1. InGaSeTe in R3m, sheet, 2 layers: hybrid DFT (HSE06) (remark: doubtful) ionization energy 5.16 eV
2. AlGa₂As₃(100) surface in Imm2, slab thickness = 8.1 Å: HSE06@PBE ionization energy 5.48 eV
3. SnSO₄ in Pnma, nanosheet, thickness 1 layer: DFT-LDA ionization energy 8.00 eV
4. Ge2SbBiS5 in P3m1, sheet, 1 layer: HSE06@PBE (remark: doubtful) ionization energy 6.00 eV
5. PbCa₂O₄(010) surface in Pbam, slab thickness = 9.9 Å: HSE06@PBE ionization energy 6.29 eV
6. BAlAsSb(112̄0) surface in P3m1, slab thickness = 5.6 Å: DFT (PBEsol) ionization energy 4.20 eV
7. SnSb₂Te₄, nanosheet: DFT (PBEsol) ionization energy 4.86 eV
8. roquesite (InCuS₂), (110) surface, slab thickness = 7.9 Å: DFT (PBE) ionization energy 5.10 eV; vs experiment: InCuS2 (I-42d): ionisation energy 5.05 eV
9. zinc blende HgSe(110) surface in F4̄3m, slab thickness = 11.1 Å: DFT (PBEsol) ionization energy 5.33 eV; vs experiment: HgSe (F-43m): ionisation energy 5.8 eV (photoelectric threshold)
10. TiO2 in Pnma, (001) surface, 9.0 Å film: WC ionization energy 6.44 eV; vs experiment: TiO2 (P42/mnm): ionisation energy 7.36 eV (single crystal, (001) face, photoelectron spectroscopy)
11. ordered In₀.₅Ga₀.₅P₀.₅Sb₀.₅(112̄0) surface in R3m, slab thickness = 8.4 Å: optB88-vdW ionization energy 4.82 eV
12. Si₂CGe(112̄0) surface in P3m1, slab thickness = 7.0 Å: RPBE ionization energy 4.46 eV
13. ordered HgSe₀.₅Te₀.₅(112̄0) surface in P3m1, slab thickness = 9.1 Å: DFT (PBE) ionization energy 5.31 eV
14. ordered GaP₀.₂As₀.₈(112̄0) surface in R3m, slab thickness = 7.9 Å: LAK ionization energy 5.34 eV
15. Sb6SSe2Te6 in Cm, sheet, 2 layers: PBE+D3(BJ) (remark: doubtful) ionization energy 4.42 eV
16. 2H-SnS₂ in P3̄m1, nanosheet, 3-layer: HSE06@PBE ionization energy 7.22 eV; vs experiment: SnS2 (P-3m1): ionisation energy 6.44 eV (single crystal, 300 K, slight surface contamination, possible band bending, XPS)
17. ZrTe₅ in Cmcm, nanosheet, 2-layer: PBE+D3(BJ) (remark: doubtful: the k-points may have missed a band edge, or a crossing of bands) ionization energy 4.44 eV
18. anti-CdCl2-type Cs₂O(112̄0) surface, slab thickness = 4.1 Å: DFT (PBEsol) ionization energy 2.15 eV
19. BiSb₃SeTe₅(010) surface in Cm, slab thickness = 8.5 Å: revPBE ionization energy 4.87 eV
20. GeBi₂Te₄ in R3̄m, nanosheet, 2-layer: vdW-DF-cx ionization energy 5.06 eV
21. SnSb2Se2Te2 in R3m, sheet, 1 layer: r2SCAN+rVV10 (remark: doubtful) ionization energy 5.20 eV
22. In2TeSe in R3m, sheet, 2 layers: r2SCAN+D4 (remark: doubtful) ionization energy 5.31 eV
23. ordered In₀.₅Ga₀.₅S₀.₅Se₀.₅ in P3m1, nanosheet, 4-layer: HSE06@PBE (remark: doubtful) ionization energy 6.47 eV
24. wurtzite BN(112̄0) surface, slab thickness = 12.8 Å: DFT (PBEsol) ionization energy 6.74 eV
25. ordered Ga₀.₄Al₀.₆As(112̄0) surface in Cm, slab thickness = 8.0 Å: DFT-LDA ionization energy 5.31 eV
26. ordered Sn₀.₅Ge₀.₅Se₀.₅Te₀.₅(110) surface in P4mm, slab thickness = 11.8 Å: DFT (PBEsol) ionization energy 4.37 eV
27. zinc-blende GaN in F-43m, (110) surface, 11.3 Å film: HSE06@PBE ionization energy 6.65 eV; vs experiment: GaN (P63mc): ionisation energy 7.5 eV (p-type; sum of electron affinity and band gap)
28. Ti3Se4 in P63/m, (0001) surface, 5.3 Å film: DFT (PBE) ionization energy 4.53 eV
29. rock salt ScN(001) surface in Fm3̄m, slab thickness = 4.5 Å: WC ionization energy 3.34 eV
30. ordered Ga₀.₂Al₀.₈As(100) surface in Imm2, slab thickness = 8.0 Å: DFT (PBE) ionization energy 5.28 eV
31. GaTe, nanosheet: TPSS ionization energy 5.08 eV
32. BiMgK, (100) thin film, ca. 7 Å thick, in the ordered crystal's own setting: hybrid DFT (HSE06) ionization energy 3.90 eV